Computed values

## Ti4GaAlN2 (P-6m2)
DFT-PBEsol results
volume per atom: 13 Å^3/atom

## VReSe<sub>4</sub> (Cm), P = 4 GPa
rVV10 results
calculated band gap: 0.0 eV

## Mg<sub>2</sub>HfO<sub>4</sub> (C2/m)
DFT (r2SCAN) results
ΔH<sub>f</sub>: -3.3 eV per atom

## Y<sub>5</sub>Ti<sub>3</sub>N<sub>8</sub> (R-3m), +0.8% [1-100] uniaxial strain
HISS results
volume per atom: 12 Å^3/atom

## NpAsS (P4/nmm)
r2SCAN+SOC results
magnetic moment: 1.2 Bohr magnetons per atom

## Ag<sub>2</sub>Si<sub>3</sub> (P-3m1)
SCAN results
remark: doubtful: it includes the strain energy of another functional's geometry
ΔH<sub>f</sub>: 0.4 eV per atom

## Fe<sub>4</sub>Rh (I4/m)
PET-OMat-S (machine-learned potential) results
remark: without LO-TO splitting
top zone-centre optical mode: 283 cm-1

## VAu4 (C2/m), +3% biaxial strain in the (100) plane
DFT (LDA) results
electronic DOS in a window of about ±0.4 eV centered on the Fermi energy: 0.814 states/eV per atom
maximum site-projected spin moment: 2.159 μ_B
lab value: unstrained VAu4 (I4/m): ordered moment = 1 μB (for V, pulsed-field magnetization)